Computed values

ordered Mo₀.₅W₀.₅Te₂ (P6̄m2)
functional: DFT-LDA
conduction-band effective mass: 0.46 m0

TiCr₃Al₂C₂ (P3m1), uniaxial strain ε = +1.2% along [112̄0]
functional: DFT-LDA
density of states N(E) averaged over approximately E_F ± 0.2 eV: 0.598 states/eV per atom

Zr2Nb2WC5 (R-3m)
functional: DFT (r2SCAN)
density of states N(E) averaged over approximately E_F ± 0.2 eV: 0.303 states/eV per atom

tantala (Pmmn), uniaxial strain ∥ [010]: +1.5%, transverse dimensions constant
functional: DFT (PBE)
remark: doubtful
conduction-band effective mass: 0.46 m0

CuAgCl₂ (P4̄m2), at 3 gigapascals
functional: MACE-MPA-0 (machine-learned potential)
remark: doubtful: it relaxed to a cell whose proportions differ from the given one's by over 8%
lowest optical phonon frequency at Γ (imaginary shown as negative): 19.14 1/cm

Sc₃Al₂GaN₆ (C2/m)
functional: hybrid DFT (HSE06)
calculated E_g (direct): 1.888 eV

ordered Mg₀.₅Zn₀.₅Te (P3m1), (0001)-plane biaxial strain: +2%
functional: DFT (PBE)
strain-induced change in total energy: 5.416 meV atom⁻¹
average of the two in-plane principal stresses (tension taken as positive): 1.351 GPa

LiFeS₂O₈ (C2/m)
functional: HSEsol
largest local spin magnetic moment μ_spin: 4.278 μB
measured: LiFeS2O8 (P21/c): ordered moment 4.33 μB (for Fe, 1.85 K, neutron powder diffraction)

Ba₃Al₂Si₂ (Immm), (100)-plane biaxial strain: +3%
functional: DFT (PBE)
volume per atom: 33.2 Å3/atom
measured: unstrained Ba3Al2Si2 (Immm): volume 29.86 Å³/atom (diffraction)

halite (table salt)
functional: DFT-LDA
G_Hill: 17.93 GPa
modulus of elasticity (Hill average): 45.36 GPa
elastic tensor component C11: 70.71 GPa
elastic tensor component C12: 12.82 GPa
elastic tensor component C44: 12.88 GPa
measured: shear modulus 15 GPa (halite), Young's modulus 40 GPa (rock salt), C11 49 GPa (rock salt), C12 12.9 GPa (295 K), C44 12.65 GPa (NaCl structure, single crystal, 298 K, adiabatic, ultrasonic)

ordered PdHg₀.₅Mg₀.₅O₂ (C2/m)
functional: MACE-MPA-0 (machine-learned potential)
lowest optical phonon frequency at Γ (imaginary shown as negative): 66.37 1/cm

Li₂CdSnPb₂ (R3m)
functional: MACE-MPA-0 (machine-learned potential)
remark: without LO-TO splitting
ω_max(Γ): 263 1/cm

Fe₆Co (C2/m)
functional: PET-OMat-S (machine-learned potential)
ΔE_f: -0.01 eV atom⁻¹

LiFeGaF₆ (P321)
functional: PBE+U
net magnetization: 0.44 μ_B/atom

NaTlZn₂F₆ (Pmm2)
functional: WC
conduction-band effective mass: 0.62 m0

NiCu2 (Immm)
functional: DFT (PBE)
remark: doubtful
density of states N(E) averaged over approximately E_F ± 0.2 eV: 0.559 states/eV per atom

h-BN-type magnesia, (112̄0)-plane biaxial strain: -1.6%
functional: DFT (PBE)
lattice parameter a: 3.491 Å
cell parameter along the c axis: 4.163 Å
mass density: 2.997 g/cc
average nearest-neighbor distance ⟨d_NN⟩: 2.031 Å
shortest Mg–neighbor distance in the first coordination shell: 2.031 Å
longest Mg–X distance (X = first-shell neighbor): 2.081 Å
measured: unstrained MgO (periclase, Fm-3m): density 3.57 g/cm³

defect chalcopyrite mercury indium selenide, (001)-plane biaxial strain: -1.5%
functional: DFT (PBE)
harmonic average of the effective mass of holes over crystal directions: 0.196 m0
strain-induced change in total energy: 1.434 meV atom⁻¹
average of the two in-plane principal stresses (tension taken as positive): -0.501 GPa

vacancy-ordered double perovskite cesium hexaiodotellurate, +1.2% shear deformation between [110] and [001]
functional: DFT (PBEsol)
average nearest-neighbor distance ⟨d_NN⟩: 3.189 Å
shortest Cs–neighbor distance in the first coordination shell: 4.086 Å
longest Cs–X distance (X = first-shell neighbor): 4.123 Å

B₂CS (R3m), (112̄0)-plane biaxial strain: -2.4%
functional: DFT (PBEsol)
calculated energy band gap: 0.62 eV

AuAgPb₃ (C2)
functional: MACE-MPA-0 (machine-learned potential)
remark: without LO-TO splitting
ω_max(Γ): 107 1/cm

HfTiO4 (Pmmn)
functional: MACE-MPA-0 (machine-learned potential)
ΔE_f: -3.33 eV atom⁻¹
measured: HfTiO4 (orthorhombic alpha-PbO2 type, disordered, Pbcn): formation enthalpy -2034 kJ/mol, or -3.513 eV/atom (powder, 298 K, oxide-melt solution calorimetry with tabulated oxide enthalpies)

Cd2SeTe (R3m), -1.2% biaxial strain in the (0001) plane
functional: HSEsol
calculated energy band gap: 0.83 eV

indium triphosphide (R3̄m)
functional: DFT (PBEsol)
remark: doubtful
density of states N(E) averaged over approximately E_F ± 0.2 eV: 0.132 states/eV per atom